Simulation summary

hexagonal YRh2Zn3 (space group #191) was studied in r²SCAN+rVV10, where its net transport spin polarization along the majority-spin direction equals 0.0 %, its root-mean-square Fermi speed ⟨v_F²⟩^(1/2) equals 5.64 10⁵ m/s, its lowest plasma frequency ω_p along any direction equals 4.25 eV, its ρλ equals 12.5 10⁻¹⁶ Ω m², its resistivity × electron MFP, best axis equals 9.0 10⁻¹⁶ Ω m² and its resistivity × electron MFP, worst axis equals 15.5 10⁻¹⁶ Ω m². (HF)3(NF3) (space group R-3) was studied in HSE, where its calculated band-gap energy equals 9.20 eV. Zn2(SeO3)Cl2 (space group P21/c) was studied in r²SCAN+rVV10, where its V/N equals 18.1 Å³ per atom. Experimentally, Zn2(SeO3)Cl2 (P21/c) has a volume of 18.55 Å³/atom (123 K, diffraction). GaOI (space group Pca21) was studied in vdW-DF3-opt2, where its ρ_calc equals 4.90 g/cc and its energy above the convex hull of competing phases equals 34 meV/atom. Within HSE, Hg2As3I (space group C2/c) is found to have a calculated min. direct gap of 1.47 eV. tetragonal CsTlI2 (space group #123) was studied in r²SCAN+rVV10, where its ρ_calc equals 5.91 g/cc and its atomisation energy per atom equals 2.74 eV atom⁻¹. Within r²SCAN, Reuss's bound at 300 K, Na24BeTe7F12 (space group P3m1) is found to have a Reuss bulk modulus K_R at 300 K (r2SCAN) of 29.9 GPa. rhombohedral Rb4BaSrAg2 (space group #160) was studied in anisotropic Eliashberg theory in PBEsol, where its critical temperature within the anisotropic Migdal–Eliashberg formalism equals 0.0 K. rhombohedral TmCuGaO4 (space group #160) was studied in r²SCAN, where its ΔH_f equals -2.32 eV atom⁻¹. Within r²SCAN, tetragonal PdAu2O4 (space group #88) is found to have a ρ_calc of 10.57 g/cc, an energy above the convex hull of competing phases of 49 meV/atom and an atomisation energy per atom of 3.44 eV atom⁻¹. Within HSE, orthorhombic CaBN (space group #62) is found to have a calculated band-gap energy of 0.00 eV. Within r²SCAN+rVV10, orthorhombic KTlCl (space group #63) is found to have a V/N of 31.2 Å³ per atom. Within r²SCAN+U, monoclinic HgCoO2 (space group #10) is found to have a net spin moment of 0.00 μB/atom. monoclinic RbZrCl5 (space group #12) was studied in r²SCAN+rVV10 (remark: without LO-TO splitting), where its highest phonon wavenumber at q = 0 (without LO–TO splitting) equals 337 cm^-1. rhombohedral BiNbS2 (space group #160) was studied in r²SCAN, where its ΔH_f equals -0.92 eV atom⁻¹. orthorhombic Al4P2S3 (space group #36) was studied in r²SCAN, where its effective mass of electrons equals 0.62 m0. In2Se2S (space group R3m) was studied in optB86b-vdW, where its net spin moment equals 0.00 μB/atom. Within r²SCAN, tetragonal CaLuC4 (space group #141) is found to have a ΔH_f of -0.21 eV atom⁻¹. rhombohedral BaSnTe2 (space group #166) was studied in r²SCAN, where its ε_elec from r2SCAN equals 10.08. Chevrel-phase KMo6S8 was studied in r²SCAN, where its ρ_calc equals 4.89 g/cc, its energy above the convex hull of competing phases equals 29 meV/atom, its atomisation energy per atom equals 4.79 eV atom⁻¹ and its total density of states (TDOS) at E_F equals 0.52 per eV per atom. Within HSE, Mg6SbPN2 (space group P4/mmm) is found to have a calculated band-gap energy of 1.69 eV. Within DD-RSH-CAM with spin-orbit coupling, triclinic NaCaIBr2 (space group #2) is found to have a calculated band-gap energy of 6.57 eV. Within G0W0 with spin-orbit coupling, hexagonal thallium(I) orthoborate (space group #176) is found to have a calculated band-gap energy of 2.48 eV. cubic KNa2Bi (space group #225) was studied in r²SCAN+rVV10, where its ρ_calc equals 4.10 g/cc, its energy above the convex hull of competing phases equals -19 meV/atom and its atomisation energy per atom equals 1.96 eV atom⁻¹. rhombohedral barium titanate was studied in r²SCAN, where its hydrostatic charge constant (d_h) equals 23.6 pC/N, its minimum principal piezoelectric strain coefficient for a field along the polar axis equals 5.4 pC/N, its largest shear piezoelectric strain constant equals 330.3 pC/N and its maximum thickness-shear electromechanical coupling coefficient k² equals 78.5 %. Within r²SCAN, tetragonal TlPaO4 (space group #125) is found to have a total (electronic + ionic) dielectric constant of 49.1. Within HSE06, on the structure from r²SCAN+rVV10, of the electrons alone, at long wavelengths, AlF3 (space group Fd-3m) is found to have a refractive index n (HSE06) of 1.295 and a birefringence Δn calculated with HSE06 of 0.000. When AlF3 (triclinic) is measured, the refractive index is 1.38 (at 589 nm). triclinic Tc4O11F6 (space group #2) was studied in r²SCAN+rVV10 with independent particles and HSE06's gap, where absorption reaches 1 per μm (remark: 0.38 eV above the gap), where its photon energy at α = 1 × 10⁴ cm⁻¹ equals 3.46 eV. rhombohedral Rb3TbCl6 (space group #146) was studied in HSE (remark: 4f levels left out), where its calculated band-gap energy equals 6.54 eV. Within r²SCAN, hexagonal BABF (space group #190) (remark: without LO-TO splitting) is found to have a highest phonon wavenumber at q = 0 (without LO–TO splitting) of 1289 cm^-1. rhombohedral KLuO2 (space group #166) was studied in r²SCAN, where its ΔH_f equals -3.02 eV atom⁻¹. monoclinic SnCl3 (space group #5) was studied in HSE, where its calculated min. direct gap equals 2.95 eV.